DFT results

AlFeHfRh [#216] | GGA-PBEsol (remark: without LO-TO splitting) | highest zone-center phonon frequency 298 cm-1
Ti2Al3Ru3 [R-3m] | PET-OMat-S (machine-learned potential) (remark: without LO-TO splitting) | highest zone-center phonon frequency 370 cm-1
cubic NSc, (001) in-plane biaxial strain of +0.5% | MACE-MPA-0 (machine-learned potential) (remark: without LO-TO splitting) | highest zone-center phonon frequency 294 cm-1; vs observed: NSc (Fm-3m): highest zone-centre phonon = 340.7 cm⁻¹ (film, spectroscopic ellipsometry)
MgS4Sc2 [#166] | rev-vdW-DF2 (remark: without LO-TO splitting) | highest zone-center phonon frequency 460 cm-1
C7H4NiO2S7 [#15] | rVV10 (remark: without LO-TO splitting) | highest zone-center phonon frequency 3041 cm-1
Pb4S4SnTe [#107] | PET-OMAD-S (machine-learned potential) (remark: without LO-TO splitting) | highest zone-center phonon frequency 236 cm-1
BiCuO2 [#28] | rev-vdW-DF2 (remark: without LO-TO splitting) | highest zone-center phonon frequency 512 cm-1
BeBr6GeKNa [#146] | PET-MAD-S 1.6+D3(BJ) (machine-learned potential) (remark: without LO-TO splitting) | highest zone-center phonon frequency 629 cm-1